Hf8Ru3Pd (P4/mmm) by BLYP (remark: doubtful: it includes the strain energy of another functional's geometry) → energy of formation -0.49 eV/atom
Ni₈Si (I4/mmm) by MACE-MPA-0 (machine-learned potential) → bulk modulus 208 GPa
C₇H₃F₂N (P2₁/m) by HSE06+D3 → shortest distance from H to its first shell of neighbours 1.080 Å, longest distance from H to its first shell of neighbours 1.081 Å
Co₄CuPd (P6̄) by GGA-PBEsol → theoretical band gap 0.00 eV
K₂O₄PTl (Imm2) by HSE → energy of formation -2.06 eV/atom
Fe₂S₂Tl (I4/mmm) by r²SCAN → density of states within about 0.2 eV of the Fermi level 0.316 states/eV per atom
CKNS (Pbcm), +1% uniaxial strain along [100] by GGA-PBEsol → energy relative to the unstrained cell 0.091 meV/atom, uniaxial stress, positive in tension 0.210 GPa
PbGe3 (R3m) by r²SCAN → density of states within about 0.2 eV of the Fermi level 0.105 states/eV per atom
UIn3 (Pm-3m) by GGA-PBEsol → net moment 0.00 μB/atom
SbCl5 (P21/c), at 2 GPa by rVV10 → volume 24.5 Å³/atom; vs observed: SbCl5 (P21/c) at ambient pressure: volume 27.27 Å³/atom (diffraction)
In5AlP3Sb3 (Amm2), +1.6% uniaxial strain along [010] by HSE → theoretical band gap 0.00 eV
C₄H₆O₂ (P2₁/c) by RS-DDH → theoretical band gap 9.32 eV
Hg₂Mg₃SeTe₄ (R3m), +1% biaxial strain in the (0001) plane by GGA-PBEsol → theoretical band gap 0.36 eV
Ge₆Ni₆V (P6/mmm), on the lattice of HfNi6Ge6 by PBEsol+DMFT → largest lasting moment of a d shell in the paramagnet 1.649 μB, largest instantaneous moment of a d shell 2.439 μB, mass enhancement of the quasiparticles 2.160
disilver carbonate (Ag₂CO₃) (P2₁/m), +1.5% uniaxial strain along [100], other dimensions held by LAK → mean electron mass 0.66 m_e
Ga₇NP₆ (I4̄m2) by GGA-PBEsol → theoretical band gap 0.85 eV
Au₃F₇Fe (Cmmm) by AM05 → net moment 0.37 μB/atom
Cu₆TaTi₂ (P6/mmm), at 4.5 GPa by LDA (VWN) → theoretical band gap 0.00 eV
PdAuIn (I4mm), -1.5% uniaxial strain along [001] by r2SCAN-L → density of states within about 0.2 eV of the Fermi level 0.367 states/eV per atom, mean Fermi velocity 10.29 10⁵ m/s, energy relative to the unstrained cell 1.147 meV/atom, uniaxial stress, positive in tension -0.859 GPa
As₂CdFr₂Zn (P6̄m2), +1% biaxial strain in the (0001) plane by HSEsol+SOC (remark: doubtful: the gap is so narrow that the bands may be crossed or inverted) → theoretical smallest direct gap 0.040 eV
Ti2W2SSe7 (P3m1) by r2SCAN+D3(BJ) → volume 20.9 Å³/atom
Ba₂BiBr (R3̄m), on the lattice of Ba2BiI by GGA-PBEsol → bulk modulus 15 GPa
Co₄Cu₃ (I4/mmm) by GGA-PBEsol → net moment 0.84 μB/atom
MnAg6Pt2 (Immm), spins alternating (001) planes by GGA-PBEsol → net moment 0.00 μB/atom
Ag4Au5Cu (P2/m) by GGA-PBEsol → energy of formation -0.05 eV/atom
HfO₈Sn₃ (Cmmm), -1.5% biaxial strain in the (100) plane by GGA-PBEsol → lattice constant a 6.804 Å, lattice constant b 6.678 Å, lattice constant c 6.331 Å, density 7.649 g/cm³, mean distance to the nearest neighbour 2.048 Å, shortest distance from Hf to its first shell of neighbours 2.041 Å
AgF₆Rb₂Tl (C2/m) by PBEsol+D3 → theoretical smallest direct gap 0.940 eV
Co₂MnZn₃ (Cmmm) by DFT-LDA → net moment 0.84 μB/atom
MnAgCuAl (F-43m) by MACE-MPA-0 (machine-learned potential) (remark: without LO-TO splitting) → top optical phonon 241 cm-1
3R-tungsten(IV) sulfide, +0.5% uniaxial strain along [1-100] by r2SCAN+D3(BJ) → theoretical smallest direct gap 1.935 eV; vs observed: unstrained WS2 (3R, R3m): smallest direct gap 2.06 eV (77 K, A exciton transition energy, exciton binding not added)
gallium(III) antimonide (GaSb) (Pa3̄), +0.8% biaxial strain in the (111) plane by GGA-PBEsol → volume 26.3 Å³/atom
Ca₂O₆WZn (I4/m) by GGA-PBEsol → onset of strong absorption (10 per μm) 3.244 eV, reflectance at 589 nm 18.60 %, refractive index at 589 nm 2.517, extinction coefficient at 589 nm 0.000, refractive index at 193 nm 2.189, extinction coefficient at 193 nm 0.727